| Crystal | Space group | Theory | Result | expt. |
|---|---|---|---|---|
| CsSmMnSe3 | #63 | r2SCAN+rVV10 | mean on site force constant (Cs) 27 N/m; mean on site force constant (Sm) 119 N/m; mean on site force constant (Mn) 110 N/m; mean on site force constant (Se) 94 N/m | - |
| samarium chromate(V) (SmCrO4) | #98 | r2SCAN+U | volume 14 Å³ per atom | SmCrO4 (I41/amd): volume 13.92 Å³/atom (diffraction) |